Calculated properties

- α-LiAlO2 (space group R-3m), +2.4% biaxial strain in the (0001) plane, other dimensions held: PBEsol+D3 calculated lowest direct band-gap energy E_dir 5.894 eV
- CoAu2InSn (space group P3m1, no. 156): PET-OMat-S (machine-learned potential) cell volume per atom 20.9 A^3/atom
- AlTaO4 (space group Cmmm, no. 65): r²SCAN ΔHf -3.13 eV atom⁻¹
- Pt2RuNiSi4 (space group Pm, no. 6): r²SCAN calculated band gap 0.00 eV
- ZrNb4VN6 (space group P3m1), at 8 GPa: PBEsol D(E) averaged from about 0.4 eV below to about 0.4 eV above EF 0.512 states/eV per atom
- LaPt2Zn (space group P63/mmc, no. 194): PBE (remark: doubtful: it includes the strain energy of another functional's geometry) ΔHf -0.89 eV atom⁻¹
- CdI2-type MgI2 (space group P-3m1), -1.6% biaxial strain in the (0001) plane: r²SCAN+D3(BJ) εzz (z normal to the (0001) plane) 0.861 %
- Sc2GeSiO7 (space group Cm, no. 8), (001) in-plane biaxial strain of -1.6%: PBEsol (remark: doubtful) average electron effective mass 2.45 m0
- NaBr2F (space group P4/mmm, no. 123): LDA cell volume per atom 21.8 A^3/atom
- CoPtNi2Si4 (space group Pm, no. 6): PBEsol (remark: doubtful: it includes the strain energy of another functional's geometry) ΔHf -0.63 eV atom⁻¹
- MgLiSn (space group F-43m, no. 216): PET-OMat-S (machine-learned potential) bulk modulus 43 GPa
- Hf2TiRuN4 (space group Pmmm, no. 47): LDA D(E) averaged from about 0.2 eV below to about 0.2 eV above EF 0.483 states/eV per atom
- HfTiO4 (space group P21/c, no. 14): PBEsol+U total-energy difference E − E_P4/mmm -129.6 meV per atom
- SrRuN2 (space group P4/nmm, no. 129): optB88-vdW cell volume per atom 14.7 A^3/atom
- Ge2ZrSiO6 (space group Pmm2, no. 25), pressure: 3 GPa: PET-MAD-S 1.6 (machine-learned potential) cell volume per atom 12.0 A^3/atom
- 2H-GaSb: r²SCAN cell volume per atom 28.8 A^3/atom
- Pb4SiIBr3 (space group P-43m, no. 215): rSCAN calculated band gap 0.00 eV
- LaLuS3 (space group P21/m, no. 11): PBE calculated lowest direct band-gap energy E_dir 1.893 eV
- Cd2SbTaAs4 (space group Pmm2, no. 25): r²SCAN0 calculated band gap 0.00 eV
- Au9Ag2NiIn3 (space group P3m1, no. 156): MACE-MPA-0 (machine-learned potential) ΔHf -0.02 eV atom⁻¹
- WMoS2Se2 (space group Cm, no. 8), sheared by +3.6% between the [010] and [001] axes: GW (G0W0@PBE) calculated band gap 1.11 eV [measured: WMoS2Se2 (alloy, P63/mmc): optical gap = 1.74 eV (nanostructure, UV-Vis absorbance)]
- Ag2AuSn (space group P3m1, no. 156): PET-OMat-S (machine-learned potential) cell volume per atom 20.1 A^3/atom
- Ba2Sb (space group I4/mmm, no. 139), sheared by +3.6% between the [110] and [001] axes: PBEsol calculated band gap 0.00 eV
- Nb2ZrCN2 (space group I4/mmm, no. 139): PET-OMat-S (machine-learned potential) single-crystal elastic constant C44 113.9 GPa, ν (Hill average) 0.263, vL (polycrystal) 7.682 km s⁻¹, isotropic aggregate VS 4.357 km s⁻¹, θD^el 636.2 K
- LiAgNi2O4 (space group P63/mmc): PBE+U cell volume per atom 11.3 A^3/atom
- WFeZn2 (space group P4/mmm, no. 123): r²SCAN magnetization M 0.71 μB/atom
- EuRh6Si4 (space group P-6m2, no. 187): PBE+U lattice constant a 7.063 Å, c-axis length 3.801 Å
- Mg2PI (space group P3m1, no. 156): HSE06 calculated lowest direct band-gap energy E_dir 2.901 eV
- LuSiGeTaO8 (space group I-4m2, no. 119): r²SCAN density ρ 7.159 g cm⁻³, mean nearest-neighbour (NN) spacing 1.765 Å, lattice constant a 6.678 Å, c-axis length 6.081 Å, average distance from the Lu site to its 4 nearest neighbors 2.163 Å
- GeSnO3 (space group Amm2, no. 38): r²SCAN ΔHf -1.41 eV atom⁻¹
- ZrN (space group P63/mmc, no. 194), (0001) in-plane biaxial strain of +1.5%: PET-MAD-S 1.6 (machine-learned potential) cell volume per atom 12.3 A^3/atom [measured: unstrained ZrN (Fm-3m): volume = 11.99 Å³/atom (diffraction)]
- EuTe (space group Fm-3m, no. 225): WC (remark: doubtful) D(E) averaged from about 0.2 eV below to about 0.2 eV above EF 0.526 states/eV per atom, DOS spin polarization near EF 83.20 %